Computed values

formula & space group & theory & volume [Å³ per atom] & experiment \\
\hline
Sn$_{7}$Ru$_{2}$Ba$_{3}$ & Cmmm & DFT (r2SCAN) & 29 & - \\
ZnNbHf & Amm2 & DFT (r2SCAN) & 18 & - \\
WCd$_{2}$MgO$_{6}$ & P2$_{1}$/c & DFT (r2SCAN) & 11 & - \\
Tm(OH)2Br & P21/m & r2SCAN+rVV10 & 12 & - \\
AuPa(PO4)2 & C2/m & DFT (r2SCAN) & 18 & - \\
RhMnSi & P$\bar{6}$2m & DFT (r2SCAN) & 14 & - \\
AgMg$_{3}$Ba$_{2}$Ge$_{4}$ & P$\bar{4}$m2 & DFT (r2SCAN) & 24 & - \\
Ga$_{4}$PtLa & Cmcm & DFT (r2SCAN) & 19 & - \\
C$_{12}$H$_{15}$NO & P2$_{1}$ & r2SCAN+rVV10 & 8 & - \\
elpasolite CrKCs$_{2}$F$_{6}$ & - & r2SCAN+U & 18 & volume = 18.25 Å³/atom (diffraction) \\
VCrNaO$_{5}$ & C2/c & r2SCAN+U & 12 & - \\
ordered BaMg$_{2}$Ga$_{1.5}$Al$_{0.5}$ & P$\bar{4}$m2 & DFT (r2SCAN) & 26 & - \\